Simulation summary

crystal; experiment; theory; isotropic modulus of rigidity [GPa]; E_iso [GPa]; Poisson coefficient ν in the isotropic approximation; C11 [GPa]; C12 [GPa]; C13 [GPa]
cubic BAs; shear modulus 128 GPa (zincblende, single crystal, averaged), Young's modulus 388 GPa (cubic, single crystal), Poisson's ratio 0.22 (cubic), C11 285 GPa (cubic, single crystal, 298 K), C12 76 GPa (single crystal, 295 K, picosecond interferometry); SCAN; 138; 313; 0.136; 292; 68.8; 68.8